First-principles data

compound  symmetry  case  functional  remark  theoretical min. direct gap [eV]  experiment
defect chalcopyrite ZnGa2S4  #82  uniaxial strain ε = +1% along [100]  HSE06@PBE  -  3.435  -
monoclinic NaBiO2  #15  uniaxial strain ε = -1.5% along [001]  PBE  -  1.234  -
MgCd3Se2Te2  P3m1  -  LDA  -  0.343  -
rhombohedral InAlP2  #160  +2.4% [11-20] uniaxial strain, lateral dimensions fixed  HSE03  -  1.906  Al0.5In0.5P (alloy, F-43m): smallest direct gap = 2.69 eV (film, 5 K)
SnSiO4  P-421m  -  HSEsol  -  3.510  -
orthorhombic Si2N2O  #36  uniaxial strain ε = -2.4% along [100]  HSE06@PBE  -  6.790  -
TaNbO5  Pm  -  PBEsol  -  2.460  -
tetragonal SnGeN2  #122  6 GPa  PBE  doubtful: the gap is so narrow that the bands may be crossed or inverted  0.617  -